{"compound": "BaAu2P4", "space_group": "Fddd", "method": "r2SCAN", "V/N [Å3/atom]": 23, "expt.": "volume 22.54 Å³/atom (293 K, diffraction)"}
{"compound": "LaCe2Fe3Ge9", "space_group": "Fmm2", "method": "PBEsol", "V/N [Å3/atom]": 18}
{"compound": "Cu2HgSiS3Se", "space_group": "Cm", "method": "r2SCAN", "V/N [Å3/atom]": 20}
{"compound": "PdS", "space_group": "P63/mmc", "method": "HSE06", "V/N [Å3/atom]": 16, "expt.": "PdS (P42/m): volume 17.07 Å³/atom (diffraction)"}